Computed values

HSE06 hybrid DFT run on CdHgZn2Te4 (Cm), -1% uniaxial strain along [100] finished: a = 14.72 Å, lattice parameter b = 4.489 Å, cell length c = 7.822 Å, crystallographic density D_x = 6.216 g/cm^3, avg. NN distance r_NN = 2.700 Å, shortest Cd–X distance (X in the first shell) = 2.816 Å
DFT (PBEsol) run on Sr2YAgTe4 (P2/m) finished: Debye temperature from elastic constants = 195.8 K
DFT-LDA run on Ge13 Sn1 (I-4m2) finished: electronic DOS in a window of about ±0.4 eV centered on the Fermi energy = 0.055 states/eV per atom
DFT (PBEsol) run on RbClF2 (R-3m) finished: lowest optical phonon frequency at Γ (imaginary shown as negative) = 65.42 1/cm, average high-frequency dielectric constant = 2.060, directionally averaged long-wavelength refractive index = 1.435, optical birefringence (extraordinary minus ordinary) = 0.235
r2SCAN meta-GGA run on Cd1 Cu1 Se7 Zn5 (R3m) finished: electronic DOS in a window of about ±0.4 eV centered on the Fermi energy = 0.227 states/eV per atom
HSE03+SOC run on C4 Mo1 Ti6 V1 (R3m) finished: electronic DOS in a window of about ±0.4 eV centered on the Fermi energy = 0.565 states/eV per atom
HSE06 hybrid DFT run on Al1 Cu2 Ir1 (P4mm) finished: computed E_gap = 0.0 eV
HSE06 hybrid DFT run on Ag2 Lu2 S1 Se3 (Cm), at 2 GPa finished: computed lowest direct band-gap energy E_dir = 2.605 eV
r2SCAN meta-GGA run on B1 Ba1 F1 O3 Zn1 (P-6), +2% biaxial strain in the (11-20) plane finished: lowest optical phonon frequency at Γ (imaginary shown as negative) = 107.0 1/cm, average high-frequency dielectric constant = 2.877, directionally averaged long-wavelength refractive index = 1.696
DFT (PBEsol) run on Ca1 Fe1 Ge2 Mn1 (I-4m2) finished: net magnetic moment μ = 0.7 Bohr magnetons per atom
r2SCAN meta-GGA run on Ge1 K2 O4 Zn1 (I-4), on the lattice of K2CdGeO4 finished: computed E_gap = 3.2 eV
PET-MAD-S 1.6 (machine-learned potential) run on Al2 As2 Ga1 In1 Sb2 (Cm) finished: average volume per atom = 27 Å³ per atom
DFT (PBEsol) run on C2 Zr3 (R-3m) finished: average volume per atom = 15 Å³ per atom
BEEF-vdW run on Ni1 Ti1 V3 Zn1 (I4/mmm) finished: electronic DOS in a window of about ±0.4 eV centered on the Fermi energy = 1.109 states/eV per atom
DFT (PBEsol) run on Al2 Te5 (I4/m) finished: formation enthalpy = -0.3 eV/atom
PET-OMat-S+D3(BJ) (machine-learned potential) run on ZrGeO4 (I41/a) finished: average volume per atom = 11 Å³ per atom; vs measured: volume = 10.41 Å³/atom (diffraction)
HSE06 hybrid DFT run on Mg2Hg2ZnS5 (I-4m2) finished: computed lowest direct band-gap energy E_dir = 2.107 eV
DD-r2SCANH run on Cd1 Mg2 O5 Zn2 (R-3m) finished: computed E_gap = 4.0 eV
r2SCAN meta-GGA run on Hg4 Se3 Te1 (R3m), +1.2% biaxial strain in the (11-20) plane finished: a = 4.469 Å, cell length c = 44.04 Å, crystallographic density D_x = 7.724 g/cm^3, avg. NN distance r_NN = 2.703 Å, shortest Te–X distance (X in the first shell) = 2.803 Å, longest Te–X distance (X = first-shell neighbor) = 2.853 Å
DFT (PBEsol) run on Ag2Ga2SSe3 (C2) finished: lowest optical phonon frequency at Γ (imaginary shown as negative) = 23.59 1/cm
rVV10 run on C1 Fe1 Se2 Ta1 (P3m1) (remark: without LO-TO splitting) finished: highest optical phonon frequency at Γ = 591 1/cm
r2SCAN meta-GGA run on Y2Zn2NiPtGe4 (C222) finished: formation enthalpy = -0.7 eV/atom
PET-MAD-S 1.6 (machine-learned potential) run on Ag1 Au1 Bi2 In2 (F222) finished: formation enthalpy = 0.0 eV/atom
DFT (PBEsol) run on Cu2 Ni1 O2 (P-3m1) (remark: without LO-TO splitting) finished: highest optical phonon frequency at Γ = 444 1/cm